First-principles data

[PET-MAD-S 1.6 (machine-learned potential)] sodium zinc antimonide NaZnSb in P4/nmm, no. 129, (100) surface plane, 8.8 Å slab: surface energy = 0.4 J m⁻²
[PBEsol+D3(BJ)] magnesium cadmium chloride Mg2CdCl6 in P-31m, no. 162 (remark: doubtful): directionally averaged hole effective mass (harmonic mean) = 1.565 m0
[DFT-PBE] Hf4TlSn2 in Cmmm: calculated band gap = 0.0 eV
[rev-vdW-DF2] rhombohedral GeSe, 2D sheet, 1L (remark: doubtful): CBM depth below vacuum = 3.5 eV; vs measured: GeSe (Pnma): electron affinity = 4.27 eV (ionisation energy less the band gap)